Calculations on Ca3InO in Pm-3m (at 4 GPa) with WC yield a volume per atom of 21 Å³ per atom.
Calculations on WCo₃AlCu in I4/mmm with PET-OMat-S (machine-learned potential) yield a bulk modulus B of 191 GPa.
Calculations on Pd3Pt3GeSi2 in P-6 with DFT-LDA yield a density of states within about 0.2 eV of the Fermi energy of 0.198 states/eV per atom.
Calculations on AgYSSe in R3m with TPSS yield a volume per atom of 23 Å³ per atom.
Calculations on InB₄N₅ in Imm2 (pressurized to 4.5 GPa) with DFT (r2SCAN) yield a theoretical smallest valence-to-conduction band gap at the same k-point of 2.677 eV.
With TPSS, we obtain for YCoH₆ in R3̄m a volume per atom of 7 Å³ per atom.
With DFT (r2SCAN), we obtain for Hg₄Zn₂S₃Se₃ in P3m1 (-2.25% (0001) biaxial strain, out-of-plane dimension fixed) (remark: without LO-TO splitting) a highest Γ-point phonon frequency of 335 1/cm.
With DFT (r2SCAN), we obtain for BeCdZn₂S₄ in Amm2 a directionally averaged hole effective mass (harmonic mean) of 0.527 m_0.
With DFT (r2SCAN), we obtain for Cd₃HgZn₂Se₆ in Cm an electron effective mass of 0.08 m_0.
Calculations on Ba₂Cu₂Cd₂S₅ in C2/m (-1% axial strain in the [001] direction) with DD-RSH-CAM+SOC yield a theoretical smallest valence-to-conduction band gap at the same k-point of 2.705 eV. In experiments on unstrained Ba2Cu2Cd2S5 (C2/m), the band gap is 2.21 eV (UV-vis diffuse reflectance).
Calculations on ordered Hf₀.₅Ti₀.₅Ta₄Mo in P1̄ with hybrid DFT (HSE06) yield a formation enthalpy of 0.0 eV atom⁻¹.
With PET-OMAD-S (machine-learned potential), we obtain for HfW₃B₄ in Pmm2 a softest optical mode frequency at q = 0 (negative if unstable) of 111.6 1/cm.